tetragonal Ca5Sb3H [I4/mcm, No. 140] by HSE06 -> E_f -1.08 eV per atom
NaLaZrO4 [Pnma] by r2SCAN -> E_f -3.32 eV per atom
CsClF2 [P63/mmc] by HSE06 -> E_f -1.71 eV per atom
SnSb4 [R-3m] by r2SCAN+rVV10 -> E_f 0.03 eV per atom
hexagonal Zr5Sb3I [P63/mcm, No. 193] by r2SCAN+rVV10 -> E_f -0.62 eV per atom
orthorhombic ErGa [Cmcm, No. 63] by r2SCAN -> E_f -0.74 eV per atom
trigonal As2Te3 [P-3m1, No. 164] by rev-vdW-DF2 -> E_f 0.00 eV per atom; vs measured: As2Te3 (C2/m): formation enthalpy -9 kcal/mol, or -0.0781 eV/atom (298 K)
orthorhombic Nb8S [Amm2, No. 38] by r2SCAN -> E_f -0.24 eV per atom
ScMg3 [Pm-3n] by r2SCAN -> E_f 0.15 eV per atom
tetragonal LaNi2B2N [I4/mmm, No. 139] by r2SCAN -> E_f -0.77 eV per atom
CaAu [Cmcm] by r2SCAN+rVV10 -> E_f -0.81 eV per atom
K3Au2Hg [Cmcm] by r2SCAN+rVV10 -> E_f -0.28 eV per atom
monoclinic V5Ni3P4 [Pm, No. 6] by r2SCAN -> E_f -0.81 eV per atom
3R-AgScO2 by r2SCAN+rVV10 -> E_f -2.53 eV per atom
CaIrO3-type NaCoF3 by PBEsol -> E_f -2.07 eV per atom
orthorhombic SeO2 [P212121, No. 19] by r2SCAN+rVV10 -> E_f -0.73 eV per atom; vs measured: SeO2 (P42/mbc): formation enthalpy -230 kJ/mol (298 K)
PbZrS3 [Pnma] by r2SCAN+rVV10 -> E_f -1.36 eV per atom
tetragonal Na2SrTa2O7 [I4/mmm, No. 139] by r2SCAN -> E_f -2.95 eV per atom
Ag2HgGeF8 [P2/m] by r2SCAN+D4 -> E_f -1.93 eV per atom
rhombohedral Ba2NH [R-3m, No. 166] by r2SCAN+rVV10 -> E_f -0.72 eV per atom
cubic AgAu2Zn [Fm-3m, No. 225] by r2SCAN -> E_f -0.11 eV per atom
hexagonal AlNbN2 [P63/mmc, No. 194] by r2SCAN -> E_f -1.41 eV per atom
hexagonal InTaSe2 [P-6m2, No. 187] by r2SCAN -> E_f -0.75 eV per atom
SnBrF [P21] by r2SCAN+rVV10 -> E_f -1.65 eV per atom
LiRu2Sb [Fm-3m] by r2SCAN -> E_f -0.12 eV per atom
hexagonal Ti2NbN3 [P63/mmc, No. 194] by r2SCAN -> E_f -1.74 eV per atom
triclinic Ta2O5 [P-1, No. 2] by r2SCAN -> E_f -3.00 eV per atom; vs measured: Ta2O5 (β): formation enthalpy -489 kcal/mol (powder, 298.15 K, combustion bomb calorimetry)
tetragonal Ba4Hf3PoO12 [P4/mbm, No. 127] by HSE06 -> E_f -3.02 eV per atom
SbI3 [Pnma] by r2SCAN+D4 -> E_f -0.33 eV per atom; vs measured: SbI3 (R-3): formation enthalpy -100.4 kJ/mol (298 K)
K3VTe2S2 [Fmm2] by r2SCAN+rVV10 -> E_f -1.12 eV per atom
monoclinic Ge(NH2)2 [P21, No. 4] by r2SCAN+rVV10 -> E_f -0.23 eV per atom
monoclinic BaSeO3 [P21/m, No. 11] by r2SCAN+rVV10 -> E_f -2.12 eV per atom; vs measured: formation enthalpy -249.31 kcal/mol (298 K, reaction calorimetry)